At the PBE level, layered lithium nickel oxide [R-3m, No. 166] (+1.5% biaxial strain parallel to (0001)) shows a cell length a of 2.940 Å, a cell parameter along the c axis of 14.06 Å, a ρ_calc of 4.621 g/cm3, an average nearest-neighbour interatomic distance of 2.025 Å, a shortest O nearest-neighbour distance of 1.984 Å and a first-shell O bond distance (max.) of 2.148 Å. In the lab, unstrained LiNiO2 (R-3m) shows a density of 4.8 g/cm³. In the lab, unstrained LiNiO2 (α-NaFeO2 type, R-3m) shows a = 2.878, c = 14.19 Å.
At the PBE level, Ni5Fe2Mn3 [P4/mmm, No. 123] (+1.5% biaxial strain parallel to (001)) shows a cell length a of 3.021 Å, a cell parameter along the c axis of 13.39 Å, a ρ_calc of 7.743 g/cm3, an average nearest-neighbour interatomic distance of 2.512 Å, a shortest Ni nearest-neighbour distance of 2.466 Å and a first-shell Ni bond distance (max.) of 3.021 Å.
At the r2SCAN level, NbTaMgO6 [P-421m, No. 113] (uniaxial strain ∥ [001]: -0.8%) shows a cell length a of 4.738 Å, a cell parameter along the c axis of 9.114 Å, a ρ_calc of 6.399 g/cm3, an average nearest-neighbour interatomic distance of 1.986 Å, a shortest Ta nearest-neighbour distance of 1.973 Å and a first-shell Ta bond distance (max.) of 1.994 Å.
According to PBEsol, Sc3In3GaN7 [R3m] (+2.25% biaxial strain in the (0001) plane) has a cell length a of 3.272 Å, a cell parameter along the c axis of 54.02 Å, a ρ_calc of 6.438 g/cm3, an average nearest-neighbour interatomic distance of 2.268 Å, a shortest Ga nearest-neighbour distance of 2.211 Å and a first-shell Ga bond distance (max.) of 2.215 Å.
At the PBEsol level, Ni3O4 [Fd-3m, No. 227] (at p = 8 GPa) shows a cell length a of 7.943 Å, a ρ_calc of 6.365 g/cm3, an average nearest-neighbour interatomic distance of 1.872 Å and a Ni-site bond distance averaged over the first neighbor shell of 1.896 Å.
At the rVV10 level, CrMoS4 [P-6m2, No. 187] shows a cell length a of 3.154 Å, a cell parameter along the c axis of 12.29 Å, a ρ_calc of 4.332 g/cm3 and an average nearest-neighbour interatomic distance of 2.378 Å.
According to PBEsol, ordered Si0.5Ge0.5 [Imm2, No. 44] (+1% biaxial strain parallel to (010)) has a cell length a of 3.961 Å, a lattice parameter b of 3.906 Å, a cell parameter along the c axis of 27.90 Å, a ρ_calc of 3.874 g/cm3, an average nearest-neighbour interatomic distance of 2.401 Å and a shortest Si nearest-neighbour distance of 2.384 Å.
According to PBEsol, AlSc2N3 [P-3m1, No. 164] (uniaxial strain ∥ [0001]: -0.8%) has a cell length a of 3.083 Å, a cell parameter along the c axis of 7.425 Å, a ρ_calc of 4.319 g/cm3, an average nearest-neighbour interatomic distance of 2.152 Å, a shortest Al nearest-neighbour distance of 2.101 Å and a first-shell Al bond distance (max.) of 2.101 Å.
At the PBE level, GaInPAs [R3m, No. 160] (+1% biaxial strain parallel to (0001)) shows a cell length a of 4.183 Å, a cell parameter along the c axis of 20.18 Å, a ρ_calc of 4.733 g/cm3, an average nearest-neighbour interatomic distance of 2.470 Å, a shortest Ga nearest-neighbour distance of 2.384 Å and a first-shell Ga bond distance (max.) of 2.541 Å.
According to PBE+D3(BJ), ordered Mo0.5W0.5S2 [C2/m, No. 12] (+0.5% biaxial strain parallel to (100)) has a cell length a of 24.77 Å, a lattice parameter b of 3.167 Å, a cell parameter along the c axis of 5.487 Å, a ρ_calc of 6.456 g/cm3, an average nearest-neighbour interatomic distance of 2.405 Å and a shortest S nearest-neighbour distance of 2.402 Å.
According to PBE, Cd2Mg2Se3Te [Cm, No. 8] (+1.2% biaxial strain parallel to (001)) has a cell length a of 14.77 Å, a lattice parameter b of 4.461 Å, a cell parameter along the c axis of 7.496 Å, a ρ_calc of 4.376 g/cm3, an average nearest-neighbour interatomic distance of 2.656 Å and a shortest Mg nearest-neighbour distance of 2.605 Å.
According to PBE, CoHo3Si2 [Pnma, No. 62] has a cell length a of 11.31 Å, a lattice parameter b of 4.075 Å and a cell parameter along the c axis of 11.05 Å.
At the PBEsol level, K2Br3 [R-3c, No. 167] (at p = 8 GPa) shows a cell length a of 8.124 Å, a cell parameter along the c axis of 13.25 Å, a ρ_calc of 4.183 g/cm3, an average nearest-neighbour interatomic distance of 2.898 Å, a shortest Br nearest-neighbour distance of 2.954 Å and a first-shell Br bond distance (max.) of 2.974 Å.
According to PBEsol, ZrMoN2 [P-6m2] (+1.5% biaxial strain in the (0001) plane) has a cell length a of 2.981 Å, a cell parameter along the c axis of 5.775 Å, a ρ_calc of 8.041 g/cm3, an average nearest-neighbour interatomic distance of 2.204 Å, a shortest Mo nearest-neighbour distance of 2.160 Å and a first-shell Mo bond distance (max.) of 2.160 Å.
At the PBEsol level, Pb3SiGe4 [P3m1, No. 156] (uniaxial strain ∥ [1-100]: -0.75%) shows a cell length a of 4.295 Å, a cell parameter along the c axis of 14.24 Å, a ρ_calc of 6.828 g/cm3, an average nearest-neighbour interatomic distance of 2.566 Å, a shortest Ge nearest-neighbour distance of 2.443 Å and a first-shell Ge bond distance (max.) of 2.687 Å.
At the PBE level, GaInO3 [R3c, No. 161] shows a cell length a of 5.330 Å, a cell parameter along the c axis of 14.04 Å, a ρ_calc of 6.705 g/cm3, an average nearest-neighbour interatomic distance of 2.001 Å, a shortest O nearest-neighbour distance of 1.965 Å and a first-shell O bond distance (max.) of 2.270 Å.
At the PBEsol level, K3B2Nb3O12 [P31m, No. 157] (+2.4% biaxial strain parallel to (0001)) shows a cell length a of 9.016 Å, a cell parameter along the c axis of 3.858 Å, a ρ_calc of 3.727 g/cm3, an average nearest-neighbour interatomic distance of 1.862 Å, a shortest K nearest-neighbour distance of 2.864 Å and a first-shell K bond distance (max.) of 3.347 Å. Measurements on unstrained K3B2Nb3O12 (P31m) find a = 8.753, c = 3.966 Å (diffraction).
At the PBE level, Si2CGe [P3m1] (-2.25% uniaxial strain along [0001]) shows a cell length a of 3.493 Å, a cell parameter along the c axis of 23.23 Å, a ρ_calc of 3.810 g/cm3, an average nearest-neighbour interatomic distance of 2.056 Å, a shortest Si nearest-neighbour distance of 1.883 Å and a first-shell Si bond distance (max.) of 2.340 Å.
At the PBE level, PbTe [P63/mmc] shows a cell length a of 4.570 Å, a cell parameter along the c axis of 7.964 Å, a ρ_calc of 7.720 g/cm3, an average nearest-neighbour interatomic distance of 3.305 Å, a shortest Pb nearest-neighbour distance of 3.305 Å and a first-shell Pb bond distance (max.) of 3.305 Å. Experimentally, PbTe (cubic, Fm-3m) has a density of 8219 kg/m³ (300 K).
According to PBEsol, ordered Sn0.25Si0.75O2 [C2, No. 5] (-2.4% biaxial strain parallel to (001)) has a cell length a of 7.046 Å, a lattice parameter b of 7.009 Å, a cell parameter along the c axis of 7.246 Å, a ρ_calc of 3.072 g/cm3, an average nearest-neighbour interatomic distance of 1.653 Å and a shortest Sn nearest-neighbour distance of 1.941 Å.
According to PBE, Hf5SiN8 [I-4] (at 4 GPa) has a cell length a of 7.358 Å, a cell parameter along the c axis of 6.579 Å, a ρ_calc of 9.627 g/cm3, an average nearest-neighbour interatomic distance of 1.930 Å, a shortest N nearest-neighbour distance of 1.790 Å and a first-shell N bond distance (max.) of 2.144 Å.
At the r2SCAN level, CuSrSb [P63/mmc, No. 194] (uniaxial strain ∥ [0001]: +1%) shows a cell length a of 4.506 Å, a cell parameter along the c axis of 8.986 Å, a ρ_calc of 5.736 g/cm3, an average nearest-neighbour interatomic distance of 2.880 Å, a shortest Sb nearest-neighbour distance of 2.602 Å and a first-shell Sb bond distance (max.) of 2.602 Å. In the lab, unstrained CuSrSb (P63/mmc) shows a = 4.52, c = 8.81 Å (single crystal, single-crystal X-ray photographs).
According to PBE, PtZrSi2 [Pmn21, No. 31] has a cell length a of 4.091 Å, a lattice parameter b of 5.822 Å, a cell parameter along the c axis of 5.350 Å, a ρ_calc of 8.925 g/cm3, an average nearest-neighbour interatomic distance of 2.594 Å and a shortest Zr nearest-neighbour distance of 2.786 Å.
At the PBEsol level, ordered In1.5Ga0.5O3 [R3, No. 146] shows a cell length a of 5.392 Å, a cell parameter along the c axis of 14.23 Å, a ρ_calc of 7.092 g/cm3, an average nearest-neighbour interatomic distance of 2.050 Å, a shortest In nearest-neighbour distance of 2.111 Å and a first-shell In bond distance (max.) of 2.277 Å.
At the PBE+D3(BJ) level, PtSnS4 [P2/m, No. 10] (+1% biaxial strain parallel to (100)) shows a cell length a of 5.216 Å, a lattice parameter b of 3.668 Å, a cell parameter along the c axis of 6.320 Å, a ρ_calc of 6.070 g/cm3, an average nearest-neighbour interatomic distance of 2.437 Å and a shortest Pt nearest-neighbour distance of 2.410 Å.
According to r2SCAN+rVV10, HfGeTi2O8 [Pmm2, No. 25] has a cell length a of 3.095 Å, a lattice parameter b of 3.684 Å, a cell parameter along the c axis of 11.44 Å, a ρ_calc of 6.048 g/cm3 and an average nearest-neighbour interatomic distance of 1.887 Å.
At the PBE+U level, Ni2Cs3F9 [P63/mmc, No. 194] shows a cell length a of 6.365 Å and a cell parameter along the c axis of 15.12 Å.
According to rev-vdW-DF2, Sn3ZnO4 [P4mm, No. 99] (at p = 1 GPa) has a cell length a of 3.859 Å, a cell parameter along the c axis of 9.113 Å, a ρ_calc of 5.941 g/cm3, an average nearest-neighbour interatomic distance of 2.153 Å, a shortest O nearest-neighbour distance of 2.003 Å and a first-shell O bond distance (max.) of 2.261 Å.
According to PBE, NiAs-type nickel antimonide (-1.5% biaxial strain parallel to (0001)) has a cell length a of 3.910 Å, a cell parameter along the c axis of 5.228 Å, a ρ_calc of 8.659 g/cm3, an average nearest-neighbour interatomic distance of 2.608 Å, a shortest Sb nearest-neighbour distance of 2.608 Å and a first-shell Sb bond distance (max.) of 2.608 Å. Experimentally, unstrained NiSb (NiAs type, P63/mmc) has a = 3.94, c = 5.14 Å. Experimentally, unstrained NiSb (breithauptite, P63/mmc) has a density of 8.74 g/cm³ (X-ray density).
According to PBEsol, lithium thiogallate [P21, No. 4] (uniaxial strain ∥ [100]: +1.2%) has a cell length a of 6.620 Å, a lattice parameter b of 6.181 Å, a cell parameter along the c axis of 7.973 Å, a ρ_calc of 2.866 g/cm3, an average nearest-neighbour interatomic distance of 2.284 Å and a shortest Ga nearest-neighbour distance of 2.204 Å. Measurements on unstrained LiGaS2 (Pna21) find a density of 2.94 g/cm³ (calculated X-ray density).
According to PBEsol, Ni6Pd3Fe2Mn [Pmm2, No. 25] (+1.6% biaxial strain parallel to (001)) has a cell length a of 3.667 Å, a lattice parameter b of 3.684 Å, a cell parameter along the c axis of 10.71 Å, a ρ_calc of 9.621 g/cm3, an average nearest-neighbour interatomic distance of 2.544 Å and a shortest Mn nearest-neighbour distance of 2.579 Å.
According to PBE+U, Li2MnTi3O8 [R-3m] has a cell length a of 5.969 Å and a cell parameter along the c axis of 15.31 Å.